Simulation summary

Crystal & Space group & System & expt. & Method & Theoretical energy gap [eV] \\
\hline
CuNiSb & P4/nmm, No. 129 & - & - & LDA (VWN) & 0.00 \\
ZnP2 & P-3m1 & - & ZnP2 (P43212): band gap = 2.22 eV (roughly, an indirect gap, at 4.2 K, by optical absorption, on a single crystal) & MS2 & 0.00 \\
Cu₂In & Fd3̄m, No. 227 & - & - & HISS & 0.00 \\
LiLaCoAl₂ & P4/mmm, No. 123 & - & - & DFT (PBEsol) & 0.00 \\
CsRbNaAlH₆ & F4̄3m, No. 216 & ε_biax = +1% in the (001) plane & - & HLE16 & 3.43 \\
CrRh & Pmma, No. 51 & at 6 GPa & - & hybrid DFT (HSE06) & 0.00 \\
Mg₂Zn₄SeS₄Te & P3, No. 143 & - & - & DFT (r2SCAN) & 2.67 \\
alpha-TiCr₂ & - & - & - & hybrid DFT (HSE06) & 0.00 \\
Cu₂IrHg & P4/mmm, No. 123 & same cell size and shape as Cu₂IrZn & - & r2SCAN+SOC & 0.00 \\
TaNb5N6 & R32 & - & - & DFT (PBEsol) & 0.00 \\
Ca₃PIBr₂ & P4/mmm, No. 123 & same cell size and shape as Ca₃AsIBr₂ & - & B1WC & 2.32 \\
ordered PbS₀.₂Se₀.₄Te₀.₄ & R3m, No. 160 & - & - & hybrid DFT (HSE06) & 0.77 \\
Pb3ZnS2Se2 & R3m & on the lattice of Pb3CdS2Se2 & - & hybrid DFT (HSE06) & 1.20 \\
KYS2 & R-3m & - & KYS2 (R-3m): band gap = 4.01 eV (doped, band edge in photoluminescence excitation) & PBE0-1/3 & 4.63 \\
CdGePBi & I2₁2₁2₁, No. 24 & - & - & HISS & 0.16 \\
ordered BeCd₀.₅Hg₀.₅S₂ & I4̄, No. 82 & - & - & hybrid DFT (HSE06) & 2.90 \\
In4GaAs4P & Imm2 & - & - & DFT (r2SCAN) & 0.26 \\
Ta₂ZrWC₂ & P3m1, No. 156 & - & - & HISS & 0.00 \\
ordered In₀.₅Al₀.₅P₀.₅Sb₀.₅ & Pmm2, No. 25 & at 3 GPa & - & hybrid DFT (HSE06) & 0.98 \\
InAl₂P₂Sb & Cm, No. 8 & - & - & LDA (VWN) & 1.00 \\
LaFClI & R3m, No. 160 & - & - & PBEsol+D3(BJ) & 2.89 \\
HfMoGe & Pnma, No. 62 & (100)-plane biaxial strain: +4.5%, cell clamped out of plane & - & HISS & 0.00 \\
Sc₂InAl₂GaN₆ & Pm, No. 6 & - & - & GW (G0W0 from HSE06) & 3.20 \\
gamma-MoC & P6̄m2, No. 187 & (101̄0)-plane biaxial strain: +3%, cell clamped out of plane & unstrained MoC (phase not stated): band gap = 0 eV (a metal, no gap) & AM05 & 0.00 \\
MnGa₄ & Im3̄m, No. 229 & at 2 GPa & MnGa4 (Im-3m) at ambient pressure: band gap = 0 eV (a metal, no gap) & hybrid DFT (HSE06) & 0.00 \\
WGaS₄ & C2/m, No. 12 & - & - & hybrid DFT (HSE06) & 0.50 \\
CdInGaSe2Te2 & C2 & +1.2% uniaxial strain along [001] & - & hybrid DFT (HSE06) & 1.76 \\
YScAlN₃ & P3m1, No. 156 & +1% [0001] uniaxial strain & - & hybrid DFT (HSE06) & 1.28 \\
BaPtAu₄ & Cmmm, No. 65 & at 1 GPa & - & DFT (r2SCAN) & 0.00 \\
CaMgC₃ & Pmn2₁, No. 31 & - & - & hybrid DFT (HSE06) & 1.95 \\
LiNbO3-type MgSiO₃ & - & - & MgSiO3 (enstatite, Pbca): band gap = 8.8 eV (300 K, normal-incidence specular reflectance) & hybrid DFT (HSE06) & 7.50 \\
KMg₄As₃ & P4/mmm, No. 123 & - & - & MGGAC & 1.79 \\